DFT results

When ε-Ti2N in P42/mnm is calculated with r²SCAN, the elastic tensor component C33 is 460.9 GPa, the elastic tensor component C44 is 151.6 GPa and the Poisson's ratio (Hill) is 0.264. We ran GGA-PBEsol on RhSrGe3 in I4mm and found that its elastic tensor component C33 is 151.9 GPa, its elastic tensor component C44 is 40.62 GPa, its Poisson's ratio (Hill) is 0.304, its vL (polycrystal) is 4.596 km s⁻¹, its shear sound speed (polycrystalline) is 2.439 km s⁻¹ and its θD from the mean sound velocity is 300.3 K. When Zn3AuPd2 in P4/mmm is calculated with GGA-PBEsol, the elastic tensor component C33 is 156.8 GPa, the elastic tensor component C44 is 72.37 GPa, the Poisson's ratio (Hill) is 0.402, the vL (polycrystal) is 4.126 km s⁻¹, the shear sound speed (polycrystalline) is 1.672 km s⁻¹ and the θD from the mean sound velocity is 232.4 K. When SnPt3Sr2 in R-3m is calculated with GGA-PBEsol, the elastic tensor component C33 is 186.8 GPa, the elastic tensor component C44 is 28.26 GPa, the direction-averaged Drude plasma frequency is 5.080 eV, the Drude ħω_p (ab-plane component) is 3.981 eV, the Drude plasma energy ħω_p along the c axis is 6.762 eV and the direction-averaged ρλ is 12.39 10⁻¹⁶ Ω m². We ran GGA-PBEsol on Ca2KRbSb2 in P4mm and found that its elastic tensor component C33 is 32.07 GPa, its elastic tensor component C44 is 6.23 GPa, its Poisson's ratio (Hill) is 0.291, its vL (polycrystal) is 3.191 km s⁻¹, its shear sound speed (polycrystalline) is 1.731 km s⁻¹ and its θD from the mean sound velocity is 170.2 K. We ran GGA-PBEsol on Nb6CN5 in P-31m and found that its elastic tensor component C33 is 669.4 GPa, its elastic tensor component C44 is 193.4 GPa, its Poisson's ratio (Hill) is 0.251, its vL (polycrystal) is 8.478 km s⁻¹, its shear sound speed (polycrystalline) is 4.887 km s⁻¹ and its θD from the mean sound velocity is 737.6 K. When Mo3WN4 in P-3m1 is calculated with GGA-PBEsol, the elastic tensor component C33 is 819.7 GPa, the elastic tensor component C44 is 233.3 GPa, the Poisson's ratio (Hill) is 0.253, the vL (polycrystal) is 7.924 km s⁻¹, the shear sound speed (polycrystalline) is 4.559 km s⁻¹ and the θD from the mean sound velocity is 703.1 K. When GaZnCu in P-62m is calculated with GGA-PBEsol, the elastic tensor component C33 is 127.2 GPa, the elastic tensor component C44 is 8.28 GPa and the Poisson's ratio (Hill) is 0.390. We ran GGA-PBEsol on Ni2HfGe in P63/mmc and found that its elastic tensor component C33 is 303.5 GPa, its elastic tensor component C44 is 88.69 GPa, its Poisson's ratio (Hill) is 0.292, its vL (polycrystal) is 5.263 km s⁻¹, its shear sound speed (polycrystalline) is 2.855 km s⁻¹ and its θD from the mean sound velocity is 395.0 K. We ran GGA-PBEsol on ZnCd3Te4 in P-4m2 and found that its elastic tensor component C33 is 57.58 GPa, its elastic tensor component C44 is 22.05 GPa, its Poisson's ratio (Hill) is 0.336, its vL (polycrystal) is 3.345 km s⁻¹, its shear sound speed (polycrystalline) is 1.663 km s⁻¹ and its θD from the mean sound velocity is 173.9 K. We ran GGA-PBEsol on Al2Mo5W in P-4m2 and found that its elastic tensor component C33 is 476.7 GPa, its elastic tensor component C44 is 112.9 GPa, its Poisson's ratio (Hill) is 0.268, its vL (polycrystal) is 6.516 km s⁻¹, its shear sound speed (polycrystalline) is 3.671 km s⁻¹ and its θD from the mean sound velocity is 493.7 K. We ran HSE on Fe2LaSiP in I4mm and found that its elastic tensor component C33 is 141.2 GPa, its elastic tensor component C44 is 106.8 GPa, its Poisson's ratio (Hill) is 0.190, its vL (polycrystal) is 6.289 km s⁻¹, its shear sound speed (polycrystalline) is 3.892 km s⁻¹ and its θD from the mean sound velocity is 512.5 K. When Co2TiP2 in P-3m1 is calculated with GGA-PBEsol, the elastic tensor component C33 is 282.4 GPa, the elastic tensor component C44 is 105.0 GPa, the direction-averaged Drude plasma frequency is 3.922 eV, the Drude ħω_p (ab-plane component) is 3.715 eV, the Drude plasma energy ħω_p along the c axis is 4.306 eV and the direction-averaged ρλ is 11.22 10⁻¹⁶ Ω m². When Zn2Al2Ba in I4/mmm is calculated with HSE, the elastic tensor component C33 is 75.63 GPa, the elastic tensor component C44 is 46.37 GPa, the Poisson's ratio (Hill) is 0.227, the vL (polycrystal) is 4.449 km s⁻¹, the shear sound speed (polycrystalline) is 2.643 km s⁻¹ and the θD from the mean sound velocity is 308.0 K. We ran r²SCAN on PtCaBN in P4/nmm and found that its elastic tensor component C33 is 273.7 GPa, its elastic tensor component C44 is 67.31 GPa, its Poisson's ratio (Hill) is 0.291, its vL (polycrystal) is 5.602 km s⁻¹, its shear sound speed (polycrystalline) is 3.043 km s⁻¹ and its θD from the mean sound velocity is 423.4 K. When ReVS3Te in P3m1 is calculated with rVV10, the elastic tensor component C33 is 70.76 GPa, the elastic tensor component C44 is 14.39 GPa and the Poisson's ratio (Hill) is 0.274. We ran GGA-PBEsol on ScPt2Ga in P63/mmc and found that its elastic tensor component C33 is 247.9 GPa, its elastic tensor component C44 is 48.82 GPa, its Poisson's ratio (Hill) is 0.364, its vL (polycrystal) is 4.325 km s⁻¹, its shear sound speed (polycrystalline) is 1.999 km s⁻¹ and its θD from the mean sound velocity is 261.9 K. We ran GGA-PBEsol on PtGeSi in P-62m and found that its elastic tensor component C33 is 111.4 GPa, its elastic tensor component C44 is 12.26 GPa, its Poisson's ratio (Hill) is 0.418, its vL (polycrystal) is 3.801 km s⁻¹, its shear sound speed (polycrystalline) is 1.427 km s⁻¹ and its θD from the mean sound velocity is 190.7 K. We ran GGA-PBEsol on Ni2YMgP2 in P-3m1 and found that its elastic tensor component C33 is 91.43 GPa, its elastic tensor component C44 is 46.64 GPa, its direction-averaged Drude plasma frequency is 4.079 eV, its Drude ħω_p (ab-plane component) is 4.769 eV, its direction-averaged ρλ is 16.70 10⁻¹⁶ Ω m² and its resistivity–mean free path product in the basal plane is 12.78 10⁻¹⁶ Ω m². When CuCdCa in P4/nmm is calculated with GGA-PBEsol, the elastic tensor component C33 is 75.20 GPa, the elastic tensor component C44 is 25.65 GPa, the direction-averaged Drude plasma frequency is 5.600 eV, the Drude ħω_p (ab-plane component) is 6.268 eV, the Drude plasma energy ħω_p along the c axis is 3.937 eV and the direction-averaged ρλ is 11.72 10⁻¹⁶ Ω m². When Pd2YP2 in P4/mmm is calculated with GGA-PBEsol, the elastic tensor component C33 is 255.7 GPa, the elastic tensor component C44 is 21.44 GPa, the direction-averaged Drude plasma frequency is 5.553 eV, the Drude ħω_p (ab-plane component) is 4.659 eV, the Drude plasma energy ħω_p along the c axis is 7.007 eV and the direction-averaged ρλ is 10.98 10⁻¹⁶ Ω m². We ran r²SCAN on Al3Ir4Ti in I4/mmm and found that its elastic tensor component C33 is 328.8 GPa, its elastic tensor component C44 is 130.2 GPa, its Poisson's ratio (Hill) is 0.292, its vL (polycrystal) is 5.514 km s⁻¹, its shear sound speed (polycrystalline) is 2.987 km s⁻¹ and its θD from the mean sound velocity is 413.1 K. We ran GGA-PBEsol on CaMg2Sb2 in P-3m1 (at 8 GPa) and found that its elastic tensor component C33 is 102.4 GPa, its elastic tensor component C44 is 43.52 GPa, its Poisson's ratio (Hill) is 0.296, its vL (polycrystal) is 5.117 km s⁻¹, its shear sound speed (polycrystalline) is 2.756 km s⁻¹ and its θD from the mean sound velocity is 316.8 K. As measured, CaMg2Sb2 (P-3m1) at ambient pressure has a longitudinal speed of sound of 4.33 km/s (polycrystal) and a transverse speed of sound of 2.716 km/s (polycrystal). We ran GGA-PBEsol on CoScH6 in R-3m and found that its elastic tensor component C33 is 159.9 GPa, its elastic tensor component C44 is 41.83 GPa, its Poisson's ratio (Hill) is 0.263, its vL (polycrystal) is 6.874 km s⁻¹, its shear sound speed (polycrystalline) is 3.896 km s⁻¹ and its θD from the mean sound velocity is 702.4 K.